Calculated properties

Task: estimate the HSE06 result for a (11-20) slab of trigonal ordered ZnS0.5Te0.5 (space group P3m1) (slab thickness = 6.1 Å).
Answer: ionization energy 6.16 eV

Q: What does r²SCAN give for the (11-20) surface of Al2CS (space group R3m) (13.8 Å film)?
A: The ionization energy is 4.79 eV.

Q: What does PBE0@PBE give for a free-standing 2D crystal of rhombohedral Sb2SeTe2 (space group R3m) (1-layer) (remark: doubtful)?
A: The ionization energy is 5.29 eV.

Q: What does rev-vdW-DF2 give for a free-standing 2D crystal of rhombohedral ordered In0.5Ga0.5S (space group R3m) (4 layers thick) (remark: doubtful)?
A: The ionization energy is 5.39 eV.

Q: What does GGA-PBEsol give for the (11-20) surface of NaYbS2 (space group R-3m) (5.8 Å film) (remark: 4f levels left out)?
A: The ionization energy is 4.60 eV.

Q: What does optB88-vdW give for a thin film exposing the (100) face of hafnium oxide (around 7 Å in thickness)?
A: The ionization energy is 6.05 eV.

Q: What does GGA-PBEsol give for a (100) slab of orthorhombic In3NAs2 (space group Imm2) (slab thickness = 4.0 Å)?
A: The ionization energy is 5.28 eV.

Q: What does LDA give for the (110) surface of chalcopyrite ZnGeP2 (space group I-42d) (5.8 Å film)?
A: The ionization energy is 5.53 eV.

Task: estimate the AM05 result for neutral tin on the sulfur site in a sheet of tin disulfide (36 atoms per supercell) (remark: doubtful).
Answer: ionization energy 5.45 eV

Task: estimate the PBE+D3(BJ) result for a (100) slab of monoclinic ordered Si1.5Ge0.5C (space group C2) (slab thickness = 15.2 Å).
Answer: ionization energy 4.64 eV

Q: What does HSEsol give for a (11-20) slab of rhombohedral Pb5S3SeTe (space group R3m) (slab thickness = 6.4 Å)?
A: The ionization energy is 4.82 eV.

Task: estimate the r2SCAN+SOC result for a thin film exposing the (100) face of ThAgPO (film thickness ~8 Å, plane indexed on the ordered lattice, Zr replacing the outermost Th atoms).
Answer: ionization energy 3.95 eV

Task: estimate the GGA-PBE result for a sheet of In5GaTe6.
Answer: ionization energy 5.39 eV

Task: estimate the GGA-PBEsol result for the (100) surface of Be2Cd3S4Te (space group I-4m2) (3.9 Å film).
Answer: ionization energy 4.43 eV

Q: What does GGA-PBE give for the (11-20) surface of InAl2P2As (space group P3m1) (8.0 Å film)?
A: The ionization energy is 5.38 eV.

Q: What does HSEsol give for a free-standing 2D crystal of ordered AlTe0.5S0.5 (remark: doubtful)?
A: The ionization energy is 5.47 eV.

Q: What does LDA give for a sheet of 1T-HfS2 (space group P-3m1) (1 layer)?
A: The ionization energy is 6.52 eV.

Q: What does SCAN give for the (110) surface of Sc2GaAlN4 (space group P4/mmm) (10.8 Å film)?
A: The ionization energy is 3.92 eV.

Q: What does rev-vdW-DF2 give for a free-standing 2D crystal of hexagonal boron nitride (space group P-6m2) (3 layers thick)?
A: The ionization energy is 5.95 eV.

Q: What does GGA-PBEsol give for a (010) slab of monoclinic ordered Sc0.75Al0.25N (space group C2/m) (slab thickness = 4.6 Å)?
A: The ionization energy is 3.63 eV.

Task: estimate the GGA-PBE result for a thin film exposing the (110) face of gallium phosphide (around 10 Å in thickness).
Answer: ionization energy 5.31 eV

Q: What does GGA-PBE give for the (001) surface of In2WO6 (space group P42/mnm) (9.6 Å film)?
A: The ionization energy is 4.94 eV.

Experimentally, the (10-10) surface of ZnO (P63mc) has an ionisation energy of 7.82 eV ((10-10) face).
Task: estimate the LDA result for a (10-10) slab of wurtzite zinc oxide (slab thickness = 11.4 Å).
Answer: ionization energy 6.24 eV

Measurements on SiC (cubic, F-43m) find an ionisation energy of 7 eV (photoemission threshold).
Task: estimate the GGA-PBEsol result for the (10-10) surface of SiC (space group P63/mmc) (4.9 Å film).
Answer: ionization energy 5.85 eV